Formula; Space group; Theory; Remark; Formation energy from the elements [eV atom⁻¹]; expt.
K2IrO4; C2/m; BEEF-vdW; doubtful: it includes the strain energy of another functional's geometry; -1.2; -
TaNbN; P-3m1, no. 164; MACE-MPA-0 (machine-learned potential); -; -0.8; -
RbGaP; C2/m, no. 12; SevenNet-l3i5 (machine-learned potential); -; -0.4; -
Ca2AgCu3P4; P-4m2, no. 115; r2SCAN; -; -0.6; -
Pu2Pt; Pnma, no. 62; PBEsol; doubtful; -0.6; -
Mg2Hg4S2TeSe3; Cm, no. 8; MACE-MPA-0 (machine-learned potential); -; -0.5; -
Ta2VFe3; P63/mmc, no. 194; PET-OMat-S (machine-learned potential); -; -0.2; -
TiMo2Si3Ge3; C2, no. 5; r2SCAN; -; -0.3; -
Hf2Ta3Nb3C8; C2/m; BLYP; doubtful: it includes the strain energy of another functional's geometry; -0.8; -
Tl2MnSnTe4; I-42m, no. 121; HSE06; not the ground state; -0.4; -
SrMgAl2Si2; P-3m1, no. 164; WC; doubtful: it includes the strain energy of another functional's geometry; -0.2; -
ScNiAl4; P21/m, no. 11; r2SCAN+rVV10; -; -0.5; -
Na2AuCoO4; Amm2, no. 38; r2SCAN; not the ground state; -1.2; -
Ag3AuSn4Sb4; Pc, no. 7; r2SCAN; doubtful: it includes the strain energy of another functional's geometry; 0.1; -
Os2O2Br3Cl; C2, no. 5; TM; doubtful: it includes the strain energy of another functional's geometry; -0.6; -
PtPd3Se8; C2/m; r2SCAN+D3(BJ); -; -0.4; -
Sc3CuZn3Si2; P-62m, no. 189; PBEsol; -; -0.6; -
NaLiMnIBr3; P1; r2SCAN; -; -1.5; -
Au3Ag2Sn3; P63/mcm; PBEsol; -; -0.1; -
Sr4SeSI4; C2/m; PET-OMAD-S+D3(BJ) (machine-learned potential); -; -2.1; -
In4PAsSb2; P3m1, no. 156; r2SCAN; -; -0.3; -
TiCo; Pnma, no. 62; HSE06; doubtful: it includes the strain energy of another functional's geometry; -0.1; TiCo (Pm-3m): formation enthalpy -82.6 kJ/mol (298 K, direct synthesis calorimetry)
MgPb2S2Se; P-3m1, no. 164; SevenNet-l3i5 (machine-learned potential); -; -0.8; -
CrRh3; P-6m2, no. 187; MACE-MPA-0 (machine-learned potential); -; 0.0; -